Simulation summary

DFT-PBE gives a (100)-oriented surface of CuAl₆ (#12) (film thickness 5.6 Å) (remark: doubtful: it includes the strain energy of another functional's geometry) a surface energy of 0.93 J/m^2.
HSE06@PBE predicts that a (112̄0)-oriented surface of RbLaO₂ (#166) (film thickness 5.6 Å) has a calculated VBM–CBM gap of 2.70 eV.
DFT-r2SCAN gives a (010)-oriented surface of TaNbW₂O₈ (#35) (film thickness 7.0 Å) an average DOS within approximately ±0.2 eV of the Fermi level of 0.449 states/eV per atom.
DFT-PBEsol predicts that the neutral point defect V_Mo (site 2 of 3) in WMo₅ (#123) (supercell of 24 atoms) has an average DOS within approximately ±0.4 eV of the Fermi level of 0.687 states/eV per atom.
DFT-HSE06 predicts that WNbVMoO₁₀ (#25) has a total magnetic moment per atom of 0.00 Bohr magnetons per atom.
DFT (LDA) gives a (112̄0)-oriented surface of IrAl₃ (#194) (film thickness 10.7 Å) a calculated VBM–CBM gap of 0.00 eV.
DFT-HSE06 gives a neutral S-on-Se antisite in Cd3ZnS3Se (Ima2) (32-atom cell) a calculated largest energy gap near the Fermi level of 2.103 eV and a calculated gap between the highest occupied and lowest unoccupied levels of 2.103 eV.
PBE+D3(BJ) predicts that α-MgCl2 (R-3m) has an average volume per atom of 22.2 Å³/atom. Experimentally, MgCl2 (R-3m) has a volume of 21.88 Å³/atom (diffraction).